DFT results

* ordered Cd₀.₂₅Zn₀.₇₅S (space group I-42m, #121): hybrid DFT (HSE06) mean atomic volume 21.2 A^3/atom
* GaY₃O₆ (space group Ia-3, #206): DFT (r2SCAN) mean atomic volume 13.6 A^3/atom
* CuPtTe4 (space group P2/m): r2SCAN+rVV10 mean atomic volume 24.3 A^3/atom
* ZnAu (space group P6₃/mmc, #194): DFT (r2SCAN) mean atomic volume 18.4 A^3/atom [observed: ZnAu (Pm-3m): volume 16.23 Å³/atom (diffraction)]
* AlAgLi₂ (space group F-43m, #216): DFT (r2SCAN) mean atomic volume 15.4 A^3/atom [observed: volume 16.00 Å³/atom (diffraction)]
* Al₂Cu₂Te₃S (space group C2, #5): r2SCAN+rVV10 mean atomic volume 24.5 A^3/atom
* Mo₂Na₃N₅ (space group I4₁, #80): DFT (r2SCAN) mean atomic volume 15.5 A^3/atom
* In₂MgSe₂S₂ (space group R-3m, #166): DFT (r2SCAN) mean atomic volume 26.3 A^3/atom